Au2TeS in Cmc2_1 by optPBE-vdW (remark: doubtful: it relaxed to a cell whose proportions differ from the given one's by over 8%) → average volume per atom 26.0 Å³/atom
RuNi2Cu3 in Pm, biaxial ε∥ = +1%, (010) plane by MACE-MPA-0 (machine-learned potential) → strain energy per atom 2.325 meV/atom, avg. in-plane stress (+ = tension) 3.071 GPa
Sc2Rh4ZnAl in R-3m by DFT-PBEsol → density of states N(E) averaged over approximately EF ± 0.2 eV 0.334 states/eV per atom, modulus of rigidity (Hill average) 78.14 GPa, Young's modulus E in the Hill approximation 204.3 GPa, elastic constant C11 283.1 GPa, elastic constant C12 127.1 GPa, elastic constant C13 120.2 GPa
TiNb2Mn3 in P4/mmm, ε = +3.6% along [001], all other strain components zero by DFT-r2SCAN (remark: doubtful) → total magnetic moment per atom 0.12 μ_B/atom
Sc2Si3Ge in Pm by DFT-HSE06 (remark: doubtful: it includes the strain energy of another functional's geometry) → formation energy per atom -0.55 eV atom⁻¹
Mo2Re2S7Se in P3m1, under an applied pressure of 1 GPa by HSE06+D3(BJ) → density of states N(E) averaged over approximately EF ± 0.4 eV 0.370 states/eV per atom
NiIr5 in Cmmm by WC → density of states N(E) averaged over approximately EF ± 0.2 eV 1.283 states/eV per atom
Na2MgH4 in I4/mmm by DFT-PBEsol → formation energy per atom -0.21 eV atom⁻¹
CaAg2S2 in P-3m1 by DFT-r2SCAN → conduction-band effective mass 0.20 m_0
VAg in P21/m by DFT-PBEsol → formation energy per atom 0.20 eV atom⁻¹
NbVBr6 in Fm-3m, under an applied pressure of 2 GPa by DFT-r2SCAN → total magnetic moment per atom 0.25 μ_B/atom
Ta2Mo4C3 in C2/m, C2/m ordered phase, 50% dissimilar pairs by DFT-r2SCAN → density of states N(E) averaged over approximately EF ± 0.2 eV 0.405 states/eV per atom
HfNb2P in Cmcm, biaxial ε∥ = +3%, (001) plane by DFT-r2SCAN → average volume per atom 18.0 Å³/atom
LaYO3 in Imma, -1% biaxial strain in the (100) plane by DFT-HSE06 → conduction-band effective mass 0.75 m_0
Sr2CuO2I in R-3m, biaxial ε∥ = -2.4%, (0001) plane by sX-LDA → calculated lowest direct bandgap 3.513 eV
RbRh3O6 in C2/m by DFT (LDA) → calculated energy gap 0.00 eV
Co2Ag2Ir3 in Cm by DFT-PBEsol → Ir-site bond length averaged over the 12 nearest neighbours 2.708 Å
FeMn2TiO6 in R3 by DFT-PBEsol → average volume per atom 9.9 Å³/atom
GdSbSO2 in Cm by SevenNet-l3i5 (machine-learned potential) → formation energy per atom -1.83 eV atom⁻¹
Ta7Co6 μ phase by DFT (LDA) → density of states N(E) averaged over approximately EF ± 0.4 eV 1.047 states/eV per atom
TiV3Cr8 in P-4m2 by PET-OMat-S (machine-learned potential) → modulus of rigidity (Hill average) 66.90 GPa, Young's modulus E in the Hill approximation 180.9 GPa, elastic constant C11 299.2 GPa, elastic constant C12 145.5 GPa, elastic constant C13 166.8 GPa, elastic constant C33 276.6 GPa
Ga7AlTe3Se5 in P3m1 by MACE-MPA-0+D3(BJ) (machine-learned potential) → formation energy per atom -0.49 eV atom⁻¹
Fe6In2SnSb in P-6m2, spin-paired calculation by DFT-r2SCAN → unit cell dimension a 4.205 Å, cell length c 9.943 Å, ρ 8.783 g/cm³, mean nearest-neighbor separation 2.431 Å
Mn2Fe3Pt3 in R-3m by PET-OMat-S (machine-learned potential) (remark: not the ground state) → modulus of rigidity (Hill average) 61.05 GPa, Young's modulus E in the Hill approximation 161.5 GPa, elastic constant C11 253.2 GPa, elastic constant C12 101.1 GPa, elastic constant C13 86.78 GPa, elastic constant C33 313.6 GPa
WFeIr2 in P4/mmm, on the lattice of NbFeIr2 by DFT-HSE06 (remark: doubtful) → elastic constant C44 159.5 GPa, Hill-averaged Poisson ratio 0.270, polycrystalline longitudinal sound velocity 4.984 km s⁻¹, S-wave velocity of the polycrystalline material 2.799 km s⁻¹, Debye temperature from elastic constants 379.8 K
Sn3As4 in P-43m, at 3 GPa by B3PW91 → calculated lowest direct bandgap 1.658 eV
C6H10O3 in P3_2, under an applied pressure of 4 GPa by DD-r2SCANH → calculated lowest direct bandgap 8.386 eV
Ti2CoPt2CuAl2 in P-4m2 by DFT (LDA) (remark: not the ground state) → density of states N(E) averaged over approximately EF ± 0.2 eV 0.721 states/eV per atom, degree of spin polarisation around EF -17.52 %, largest atomic spin magnetic moment 1.123 Bohr magnetons
MgZn5 in P-62m by DFT-r2SCAN → calculated energy gap 0.00 eV; vs measured: MgZn5 (phase not stated): band gap = 0 eV (metallic, no gap)
TaNi3 in Pmmn, uniaxially strained by +2% along [100] by revTPSS → density of states N(E) averaged over approximately EF ± 0.2 eV 0.618 states/eV per atom
C6H6N4O2 in P-1, biaxial ε∥ = -3%, (001) plane by r2SCAN+D3(BJ) → average volume per atom 8.8 Å³/atom; vs measured: unstrained C6H6N4O2 (P-1): volume = 9.31 Å³/atom (153 K, diffraction)
Ba2NiPtRu2Ge4 in P-4m2, (001)-plane biaxial strain: +2.25%, cell clamped out of plane by PET-MAD-S 1.6 (machine-learned potential) → strain energy per atom 12.56 meV/atom, avg. in-plane stress (+ = tension) 3.946 GPa